DFT results

At the PBE+D3(BJ) level, WMoSe3Te [P3m1] shows an a of 3.329 angstrom, a unit cell dimension c of 12.95 angstrom, a calculated density of 8.605 g/cm3 and an average nearest-neighbor distance ⟨d_NN⟩ of 2.564 angstrom.
At the AM05 level, ScAlO3 [R3c] shows a m_h* (harmonic average over directions) of 1.072 m_e.
According to DFT (LDA), LaBi2FeO6 [R3] (at a pressure of 15 GPa) has a magnetic moment per atom of 0.50 μ_B/atom.
At the r2SCAN+rVV10 level, InN shows a bulk modulus B_0 of 142 GPa. Measurements on it find a bulk modulus of 144 GPa (wurtzite, X-ray diffraction).
According to DFT-PBE, B2 NiAl [Pm-3m] has a volume of 12.1 Å³/atom. As measured, it has a volume of 11.96 Å³/atom (diffraction).
According to HSEsol, Ba2CaB2O6 [C2/m] (-3% biaxial (001) strain at constant perpendicular cell length) has a calculated E_g of 5.77 eV.
According to rev-vdW-DF2, an atomically thin sheet of Ge4SSeTe2 has an ionization potential (IP) of 4.45 eV.
According to SevenNet-l3i5+D3(BJ) (machine-learned potential), Al2PSb [R3m] (at a pressure of 8 GPa) (remark: without LO-TO splitting) has a highest Γ-point phonon frequency of 467 cm⁻¹.
According to SevenNet-0 (machine-learned potential), NaCuO [I4/mmm] has a volume of 15.5 Å³/atom. As measured, it has a volume of 15.27 Å³/atom (diffraction).
At the PET-OMat-S (machine-learned potential) level, SnPb3 [P3m1] (at a pressure of 0.5 GPa) shows a volume of 41.1 Å³/atom.
According to SevenNet-0 (machine-learned potential), vacancy-ordered double perovskite Rb2TiCl6 [Fm-3m] has a bulk modulus B_0 of 10 GPa.
According to HSE06@PBE, Ba4Zn2AsPBi2 [Cm] has a calculated E_g^dir of 0.869 eV.